Calculated properties

compound, space group, case, functional, remark, result, observed
Sn2K2Se5S, P1, -, DFT (r2SCAN), -, average Se nearest-neighbor distance 2.492 Å, -
ZnCd2MgSe4, P-42m, -, DFT-LDA, doubtful: it includes the strain energy of another functional's geometry, heat of formation -0.72 eV atom⁻¹, -
Sn2Cu5Ni, Amm2, -, hybrid DFT (HSE06), doubtful: it includes the strain energy of another functional's geometry, heat of formation -0.07 eV atom⁻¹, -
RbK2NaBr4, P2/m, "+3% biaxial strain in the (001) plane, other dimensions held", r2SCAN+D3(BJ)-ATM, -, softest optical mode frequency at q = 0 (negative if unstable) 38.56 1/cm; average electronic part of the relative permittivity 2.454; zero-frequency electronic refractive index (directional average) 1.567, -
MnPtTe4, P2/m, -, r2SCAN+rVV10, not the ground state, density 8.156 g/cm3; average nearest-neighbor distance ⟨d_NN⟩ 2.705 Å; unit-cell edge length a 5.564 Å; length of lattice vector b 4.010 Å; cell length c 6.940 Å; β (conventional cell) 90.13 degrees, -
PtS2Cl2, C2/m, -, rVV10, -, electron band mass 1.08 m0, -
VAl, P21/m, -, DFT (PBEsol), -, transverse wave speed c_T in a polycrystalline solid 4.087 km/s; elastic-constant Debye temperature T_D 563.8 K, -
Sn4PtIr, P4/mmm, (001)-plane biaxial strain: -0.8%, PET-OMat-S (machine-learned potential), -, V/N 22.5 Å³ per atom, -
ZnAgIn, P4/nmm, -, r2SCAN+SOC, -, V/N 18.8 Å³ per atom, -
Ga4SeSTe4, P1, -, GAM, -, heat of formation -0.40 eV atom⁻¹, -
In4MgAgLa, P4/mmm, -, SOGGA, -, softest optical mode frequency at q = 0 (negative if unstable) 58.68 1/cm, -
PbTlTeCl, R3m, -, DSH, -, calculated E_gap 1.47 eV, -
HfCo2Si2, I4/mmm, (100)-plane biaxial strain: -1.5%, BLYP, -, electronic density of states near the Fermi level (within about 0.2 eV) 0.591 states/eV per atom; strain energy per atom 6.217 meV atom⁻¹; mean in-plane normal stress in the tension-positive convention -4.820 GPa, -
Na5KO2S, Cm, -, DFT (PBEsol), -, VRH shear modulus G 13.07 GPa; Hill-averaged Young's modulus 33.61 GPa; maximum zone-centre phonon frequency ω_max of the modelled cell 386.6 1/cm; ΔH_mix relative to K6O2S (P-31m) and Na6O2S (P-31m) -3.301 meV atom⁻¹; VRH Poisson's ratio 0.286; polycrystalline longitudinal sound velocity 4.815 km/s, -
InPd2Au2, C2/m, fixed Au2Cu2In cell, DFT (r2SCAN), -, average nearest-neighbor distance ⟨d_NN⟩ 2.749 Å; avg. NN distance at the Pd site (12 neighbors) 2.823 Å, -
CdHg4Te5, I-4m2, -, AM05, doubtful: it includes the strain energy of another functional's geometry, heat of formation -0.22 eV atom⁻¹, -
TlRbI2O6, Pm, -, DFT (PBEsol), -, electron band mass 0.46 m0, -
CdSnO3, R3c, -, DFT (PBEsol), -, calculated E_gap 0.76 eV, CdSnO3 (Pnma): band gap 3.0 eV (powder)
ScGe2NbO8, I-4, -, PET-MAD-S 1.6+D3(BJ) (machine-learned potential), -, bulk modulus K 219 GPa, -
MgZnS2, P4/mmm, -, PBEsol+SOC, -, heat of formation -1.01 eV atom⁻¹, -
MnP-type PdGe, Pnma, -, PET-MAD-S 1.6 (machine-learned potential), -, maximum zone-centre phonon frequency ω_max of the modelled cell 222.8 1/cm, -
GaIn2LuO6, P-6m2, -, PET-OMat-S (machine-learned potential), -, VRH shear modulus G 55.77 GPa; Hill-averaged Young's modulus 149.0 GPa; elastic constant C11 235.2 GPa; elastic constant C12 151.3 GPa; elastic constant C13 94.52 GPa; elastic constant C33 219.4 GPa, -
SrBi2O6, P-31m, -, DFT-LDA, -, calculated E_g (direct) 1.658 eV, -
Ga2Ca3As4, C2/c, -, DFT (r2SCAN), without LO-TO splitting, highest optical phonon frequency at Γ 263 1/cm, -